Computed values

formula; symmetry; method; total e–ph coupling constant; Σλ_ν/λ for the three lowest phonon branches (ν = 1–3) [%]; superconducting Tc [K]; anisotropic Tc [K]; McMillan superconducting critical temperature [K]; Tc^AD [K]; observed
CaC2-type LuC2; I4/mmm; DFT (r2SCAN); 0.61; 58; 3.3; 3.5; 4.2; 4.3; superconducting temperature = 3.33 K
1T-PdTe2; -; PBEsol + spin-orbit coupling; 0.52; 49; 1.0; 1.2; 1.1; 1.2; electron–phonon coupling constant = 0.59 (polycrystal, by McMillan's formula, McMillan formula with mu* = 0.13), superconducting temperature = 1.69 K (C6)